Calculated properties

We ran optB86b-vdW on BeBr2 (space group Ibam) and found that its energy of formation is -1.03 eV per atom. As measured, it has a formation enthalpy of -353.5 kJ/mol (298.15 K).
We ran vdW-DF3-opt2 on β-Ga2O3 (space group C2/m) and found that its energy of formation is -2.00 eV per atom. Experimentally, it has a formation enthalpy of -1083.5 kJ/mol, or -2.2459 eV/atom (298 K).
We ran vdW-DF3-opt2 on AgNbO3 (space group Pbcm) and found that its energy of formation is -2.02 eV per atom.
When rubidium metaborate (space group R-3c) is calculated with rVV10, the energy of formation is -2.40 eV per atom. Experimentally, RbBO2 (R-3c) has a formation enthalpy of -2.516 eV/atom (298 K).
When gadolinium monosilicide (space group Pnma) is calculated with DFT (LDA), the energy of formation is -0.86 eV per atom.
We ran r2SCAN+D3 on CoLuC2 (space group Amm2) and found that its energy of formation is -0.39 eV per atom.
We ran DFT-r2SCAN on WAl6Ca4O16 (space group I-43m) and found that its energy of formation is -3.19 eV per atom.
We ran DFT-PBE on rocksalt strontium selenide and found that its energy of formation is -2.07 eV per atom. As measured, it has a formation enthalpy of -385.8 kJ/mol, or -1.999 eV/atom (298 K).
When ScPd (space group Pm-3m) is calculated with BEEF-vdW, the energy of formation is -0.88 eV per atom. Experiment gives it a formation enthalpy of -179 kJ/mol.
We ran vdW-DF-cx on FePb4Sb6S14 (space group P21/c) (remark: it relaxed far from the starting structure) and found that its energy of formation is -0.40 eV per atom.
When PrFe4P12 (space group Im-3) is calculated with optB88-vdW, the energy of formation is -0.61 eV per atom.
When Ga3Nb5 (space group I4/mcm) is calculated with revPBE, the energy of formation is -0.33 eV per atom. When it is measured, the formation enthalpy is -212 kJ/mol (give or take 0.018, by direct synthesis calorimetry).
When Os4LaSb12 (space group Im-3) is calculated with LAK, the energy of formation is -0.19 eV per atom.
We ran LAK on orthorhombic palladium diselenide (space group Pbca) and found that its energy of formation is -0.32 eV per atom.
We ran DFT (LDA) on NiAs-type SnPt (space group P63/mmc) and found that its energy of formation is -0.60 eV per atom. Experimentally, it has a formation enthalpy of -117.2 kJ/mol, or -0.6071 eV/atom (298 K, direct calorimetry).
When Ca5B3O9F (space group Cm) is calculated with HSE06+D3, the energy of formation is -3.18 eV per atom.